| Formula | Symmetry | Case | Theory | Remark | Result | experimental value |
|---|---|---|---|---|---|---|
| Mg6N2PSb | P4/mmm | O substituting for N, 25% O | DFT (PBEsol) | - | lattice constant a 4.264 Å; lattice constant c 8.510 Å; mean distance from the doped site to its 6 nearest neighbours 2.161 Å; change in volume per atom 1.032 % | - |
| AlB2-type LuB2 | P6/mmm | (11-20) surface, 11.3 Å film | DFT (r2SCAN) | - | work function 3.42 eV | - |
| InAlS3 | R32 | Sn substituting for In, 1 in 6 | PBE+D3(BJ) | doubtful: it includes the strain energy of another functional's geometry | substitution energy 0.91 eV | - |
| Ir | - | Pd$_{\mathrm{Ir}}$, 1 in every 27 substituted | DFT (r2SCAN) | - | density of states within about 0.4 eV of the Fermi level 0.903 states/eV per atom | - |
| Co$_3$Zn$_2$O$_8$ | P6$_3$mc | neutral V$_{\mathrm{Co}}$, 26-atom cell, chemical potentials of the pure elements | DFT (PBEsol) | - | formation energy 6.43 eV | - |
| TiIrO$_4$ | Cmmm | - | MACE-MPA-0 (machine-learned potential) | - | bulk modulus 207 GPa | - |
| ZrO2 | - | (100) film, about 8 Å thick, with S for the outermost O | DFT (PBEsol) | - | calculated band gap 1.31 eV | - |
| VOCl | Pmmn | Se substituting for Cl, under +1.5% of biaxial strain in the (001) plane, 25% Se | r²SCAN+D3(BJ) | doubtful: the result may have an error that comes from the set-up or the analysis | largest spin moment on one atom 1.391 μB | - |
| hcp Li | P63/mmc | - | DFT-LDA | - | density of states within about 0.4 eV of the Fermi level 0.450 states/eV per atom | - |
| TiCu$_6$Ni | Pmm2 | - | SCAN | - | density of states within about 0.4 eV of the Fermi level 0.644 states/eV per atom | - |
| TaWSi$_4$(010) slab | Cmmm | 15.9 Å thick film | DFT (PBE) | - | work function 4.22 eV | - |
| ZrS$_2$ | P-3m1 | two-dimensional crystal, 2 layers thick | DFT (r2SCAN) | - | ionization potential 6.71 eV | ZrS2 (P-3m1): ionisation energy 6.9 eV (single crystal, (001) face, photoemission threshold) |